Computed values

| Compound | Space group | System | experiment | Functional | Volume [Å³/atom] |
|---|---|---|---|---|---|
| BaSrAlGa3O8 | P3, No. 143 | - | - | PBEsol | 14.2 |
| MgMo2O4 | Fd-3m, No. 227 | at 3 GPa | - | PET-OMAD-S (machine-learned potential) | 10.8 |
| BeCdSe2 | Cm | at 1.5 GPa | - | PET-OMAD-S+D3(BJ) (machine-learned potential) | 20.6 |
| Ru2Ga3 | I4/mmm, No. 139 | +1.5% uniaxial strain along [100] | - | rev-vdW-DF2 | 14.1 |
| AlN | F-43m, No. 216 | -3% biaxial strain in the (001) plane | unstrained AlN (P63mc): volume 10.43 Å³/atom (diffraction) | PET-OMat-S (machine-learned potential) | 10.3 |
| Cu2GaAlOSe3 | P1, No. 1 | - | - | r²SCAN+D3(BJ)-ATM | 18.3 |
| PbHg7SSe7 | P3m1, No. 156 | - | - | GAM | 33.4 |
| Au4AgIn | C2/m, No. 12 | +1.6% uniaxial strain along [001] | - | HSE06 | 18.2 |
| hexagonal Ni3Sn | - | +0.8% biaxial strain in the (10-10) plane | unstrained Ni3Sn (P63/mmc): volume 12.89 Å³/atom (diffraction) | SevenNet-l3i5 (machine-learned potential) | 13.0 |
| In5As4Sb | R3m | at 0.5 GPa | - | r²SCAN | 29.6 |
| Ca2FeH6 | Fm-3m | - | - | r²SCAN | 9.5 |
| BaZnSn | Cmcm, No. 63 | - | BaZnSn (P63/mmc): volume 31.37 Å³/atom (diffraction) | HISS | 31.7 |